compound & space group & case & theory & remark & result & measured \\
\hline
IrFe2Co2Ni & P2 & 1 + 1 superlattice & PET-OMat-S (machine-learned potential) & - & average volume per atom 11.8 Å³ per atom & - \\
MnP-type nickel monosilicide & - & - & r2SCAN & - & unit cell dimension a 5.089 Å; b lattice parameter 3.361 Å; lattice constant c 5.563 Å; calculated density 6.059 g/cm3; mean distance to the closest neighbouring atom 2.263 Å; average distance between Ni and its 10 nearest neighbours 2.467 Å & a = 5.15, b = 3.35, c = 5.6 Å (powder, X-ray diffraction, on the paper's own axes), density 5.86 g/cm³ (B31 (MnP type)) \\
MgHfZr & P2₁/m, #11 & (2+2) SL & PBEsol & - & Debye temperature from elastic constants 297.8 K & - \\
MnCo₂ & Fd3̄m, #227 & - & PBEsol+DMFT & - & theoretical bandgap 0.00 eV & - \\
TaRh & Pmma, #51 & - & HSE06 & - & average volume per atom 15.6 Å³ per atom & - \\
2H-SiC & P63mc & - & PBEsol+D3(BJ) & - & bulk elastic modulus 224 GPa & SiC (phase not stated): bulk modulus 220 GPa (approximate) \\
MnCdSe₂ & P3̄m1, #164 & (1+1) SL & MACE-MPA-0 (machine-learned potential) & - & Hill shear modulus 14.87 GPa; aggregate Young's modulus Y (VRH) 41.40 GPa; highest phonon frequency at q = 0 for the cell used in the calculation 159.8 cm⁻¹; Poisson's ratio (Hill) 0.392; longitudinal wave velocity of the polycrystalline aggregate 3.717 km s⁻¹; shear sound speed (polycrystalline) 1.567 km s⁻¹ & - \\
Nb₃Si & Pmmn, #59 & - & r2SCAN & - & theoretical bandgap 0.00 eV & Nb3Si (phase not stated): band gap 0 eV (a metal, no gap) \\
CrSCl (chromium thiochloride) & - & two-dimensional crystal, double layer, interlayer rotation 180°, Cl at the Cr top site & LDA (VWN) & - & theoretical bandgap 0.62 eV & - \\
TiCrMo₂C₂N₂ & P3̄m1, #164 & (2+2) SL & PBEsol & - & N(E) within ~0.4 eV of E_F 0.461 states/eV per atom; spin polarization near E_F -1.33 %; maximum local spin moment 0.385 μB & - \\
Sr₂La₂LiCuS₂Te₄ & Amm2, #38 & (1+1) SL & r2SCAN & - & harmonic mean of the directional hole effective masses 0.720 m_0 & - \\
AgInS2 & R-3m & - & WC & - & average volume per atom 19.5 Å³ per atom & volume 19.76 Å³/atom (diffraction) \\
Ba2MoWO8 & P2/c & 2 + 2 superlattice & PET-OMat-S (machine-learned potential) & - & average volume per atom 17.6 Å³ per atom & - \\
LiIrNiGa & F4̄3m, #216 & - & HSE06 & - & N(E) within ~0.4 eV of E_F 0.255 states/eV per atom & - \\
ZnHg2SSe2 & Cmc21 & - & PBEsol+D3 & - & theoretical bandgap 0.00 eV & - \\
MoAsP & Pmc2₁, #26 & (1+1) SL & PBEsol & - & N(E) within ~0.4 eV of E_F 0.222 states/eV per atom & - \\
Nb₂Ru₄TiAl & P4/mmm, #123 & (1+1) SL & WC & doubtful: the average over energy may be far from the value at the Fermi level itself, and can even change the other way & N(E) within ~0.4 eV of E_F 0.706 states/eV per atom & - \\
HfZrI4Cl2 & C2 & 1 + 1 superlattice & r2SCAN+D3(BJ) & - & average volume per atom 35.5 Å³ per atom & - \\
CsZnAs & P6₃/mmc, #194 & - & SCAN+rVV10 & - & harmonic mean of the directional hole effective masses 0.116 m_0 & - \\
Si₂SnGe & P4̄m2, #115 & (3+3) SL & r2SCAN & - & bulk elastic modulus 73 GPa & - \\
Cu2AlInBr8 & C2 & 1 + 1 superlattice & LDA & doubtful: it includes the strain energy of another functional's geometry & formation energy per atom -0.95 eV atom⁻¹ & - \\
LiNbO3-type ZnSnO3 & R3c & - & SevenNet-0+D3(BJ) (machine-learned potential) & - & formation energy per atom -1.65 eV atom⁻¹ & - \\
Ti₃Ge & Pm3̄n, #223 & - & r2SCAN & - & formation energy per atom -0.44 eV atom⁻¹ & - \\
FeCo₂Pt₂Pd₃ & P4/nmm, #129 & (2+2) SL & r2SCAN & - & net spin moment 1.06 μB/atom & - \\
Cr3Sn & P63/mmc & - & r2SCAN & - & formation energy per atom 0.46 eV atom⁻¹ & - \\
Au₃GaTe₂Se₂ & Fmm2, #42 & (1+1) SL & PET-OMat-S (machine-learned potential) & - & average volume per atom 28.2 Å³ per atom & - \\
cubic niobium-three-tin & - & - & HSE06 & - & N(E) within ~0.4 eV of E_F 0.976 states/eV per atom & - \\
FeCoGaGe & P4/mmm, #123 & (2+2) SL & PBEsol & - & calculated density 9.134 g/cm3; mean distance to the closest neighbouring atom 2.460 Å; unit cell dimension a 4.061 Å; lattice constant c 11.34 Å; average distance between Co and its 8 nearest neighbours 2.482 Å; average distance between Fe and its 8 nearest neighbours 2.471 Å & - \\
CdNiSn2N4 & P2221 & 2 + 2 superlattice & HSE06 & - & net spin moment 0.25 μB/atom & - \\
Co₂Ag & I4/mmm, #139 & - & PBEsol+DMFT & - & long-time d-shell moment in the paramagnet (maximum over sites) 1.072 μB; largest unscreened (instantaneous) d-shell local moment 1.684 μB; quasiparticle mass enhancement 1/Z 3.289 & - \\
KAuAl₂O₄ & P3̄m1, #164 & (2+2) SL & PBEsol & - & harmonic mean of the directional hole effective masses 4.577 m_0 & - \\
WAl5 & P6322 & - & HSE06 & - & theoretical bandgap 0.00 eV & - \\